When Nb2Se9 (C2/c) is calculated with HSE06+D3, the V/N is 26.4 Å³ per atom. When BiCdZnNaKSb (P3m1) is calculated with r²SCAN, the V/N is 30.0 Å³ per atom. We ran r²SCAN on Lu3IrO (R-3c) and found that its V/N is 18.7 Å³ per atom. When SnNi4Ag (F-43m) is calculated with rMS-RPBEl, the V/N is 13.1 Å³ per atom. When Au2VNb3 (P1) is calculated with PET-MAD-S 1.6 (machine-learned potential), the V/N is 17.0 Å³ per atom. We ran GGA-PBEsol on Pd4PtFe5 (Cmmm) and found that its V/N is 13.2 Å³ per atom. We ran OFR2 on Ni2Pt5Fe2Si (P4/mmm) (remark: doubtful) and found that its V/N is 13.4 Å³ per atom. Experiment gives ZrCaO3 (Pm-3m) a volume of 12.99 Å³/atom (diffraction). When ZrCaO3 (I4/mcm) is calculated with rigid-ion Morse (force field), the V/N is 13.4 Å³ per atom. When Ga3Li (Pm-3m) is calculated with HISS, the V/N is 16.0 Å³ per atom. We ran HSE on La2FeIr4Sn3 (P-4m2) and found that its V/N is 21.0 Å³ per atom. When ZnCd5S5Te (P3m1) is calculated with HSE, the V/N is 26.1 Å³ per atom. We ran GFN1-xTB (tight binding) on Ga4AlP5 (I-4m2) and found that its V/N is 22.3 Å³ per atom.